Simulation summary

TaTe8W (#89), -0.5% uniaxial strain along [001] by GGA-PBE → V/N 30.0 Å3/atom
Cl2INa (#166) by DFT-LDA → V/N 27.3 Å3/atom
ordered CdS0.5Se0.5 (#187) by r²SCAN → V/N 22.0 Å3/atom
HfTi2Ta3N6 (Pmm2) by GGA-PBE → V/N 10.6 Å3/atom
AlCuTi2 (#123) by GGA-PBEsol → V/N 14.7 Å3/atom
GeO6Si2 (#21), at 3 GPa by PET-OMat-S (machine-learned potential) → V/N 14.5 Å3/atom
B2NSb (#156) by r²SCAN → V/N 12.1 Å3/atom
ordered LaAl0.5Ga0.5O3 (#148) by GGA-PBE → V/N 11.7 Å3/atom
hexagonal lanthanum(III) oxide by PET-MAD-S 1.6+D3(BJ) (machine-learned potential) → V/N 16.1 Å3/atom; vs measured: La2O3 (Ia-3): volume 18.62 Å³/atom (diffraction)
Al2Ge (#164) by GGA-PBEsol → V/N 16.9 Å3/atom
RhCo2 (P-6m2), -1% uniaxial strain along [0001] by MACE-MPA-0 (machine-learned potential) → V/N 12.3 Å3/atom
CoSiV (#62) by PET-OMAD-S (machine-learned potential) → V/N 11.7 Å3/atom; vs measured: volume 12.23 Å³/atom (293 K, diffraction)
Ge4Ni2PdPt (#6), +1.5% biaxial strain in the (001) plane by GGA-PBEsol → V/N 14.8 Å3/atom
FeNiPdPt (#47) by GGA-PBEsol → V/N 13.1 Å3/atom
tetragonal germanium oxide, +0.8% uniaxial strain along [100] by rigid-ion Morse (force field) → V/N 9.4 Å3/atom; vs measured: unstrained GeO2 (P42/mnm): volume 9.21 Å³/atom (diffraction)
In2Ga2P3As (R3m) by GFN1-xTB (tight binding) → V/N 24.3 Å3/atom
In2GaAl2P5 (R3m) by SevenNet-l3i5 (machine-learned potential) → V/N 22.9 Å3/atom
CsHSO4 (P21/c), -2.4% uniaxial strain along [100] by GGA-PBEsol → V/N 16.0 Å3/atom; vs measured: unstrained CsHSO4 (P21/c): volume 16.31 Å³/atom (diffraction)
rock-salt SnTe (Fm-3m), at 0.5 GPa by r²SCAN → V/N 31.8 Å3/atom; vs measured: SnTe (Fm-3m) at ambient pressure: volume 31.45 Å³/atom (diffraction)
rock-salt aluminium arsenide by LAK → V/N 18.4 Å3/atom; vs measured: AlAs (F-43m): volume 22.67 Å³/atom (diffraction)
corundum-type gallia, -2% uniaxial strain along [0001] by PET-OMAD-S (machine-learned potential) → V/N 9.6 Å3/atom; vs measured: unstrained Ga2O3 (C2/m): volume 10.44 Å³/atom (273 K, diffraction)
wurtzite GaP (P63mc), +0.8% uniaxial strain along [11-20] by GFN1-xTB (tight binding) → V/N 22.6 Å3/atom; vs measured: unstrained GaP (F-43m): volume 20.24 Å³/atom (diffraction)
Ag3Au3Sn2 (#25), -1.6% uniaxial strain along [010] by GGA-PBEsol → V/N 18.8 Å3/atom
carbon (#166) by rev-vdW-DF2 → V/N 9.0 Å3/atom; vs measured: C (Fd-3m): volume 5.67 Å³/atom (313 K, diffraction)
HfIr3Rh3As4 (Amm2), -1% biaxial strain in the (100) plane by MACE-MPA-0 (machine-learned potential) → V/N 15.8 Å3/atom
In2BAsSb2 (P3m1) by PET-OMat-S (machine-learned potential) → V/N 27.8 Å3/atom
CaCl2-type calcium dibromide, +2.4% biaxial strain in the (100) plane by vdW-DF-cx → V/N 32.9 Å3/atom; vs measured: unstrained CaBr2 (Pnnm): volume 32.74 Å³/atom (diffraction)
CPtSiSn (#156), at 9 GPa by PET-OMat-S (machine-learned potential) → V/N 15.6 Å3/atom
copper indium selenide (#115), +2% biaxial strain in the (001) plane by GGA-PBEsol → V/N 24.4 Å3/atom; vs measured: unstrained CuInSe2 (I-42d): volume 24.26 Å³/atom (diffraction)
Sr4PtO6 (R-3c) by SevenNet-0 (machine-learned potential) → V/N 15.3 Å3/atom; vs measured: volume 14.81 Å³/atom (diffraction)
B2CrZr2 (#127), spins alternating (100) planes by GGA-PBE → V/N 13.1 Å3/atom
AlGaNSb (#156) by SevenNet-0 (machine-learned potential) (remark: doubtful: it relaxed to a cell whose proportions differ from the given one's by over 8%) → V/N 17.9 Å3/atom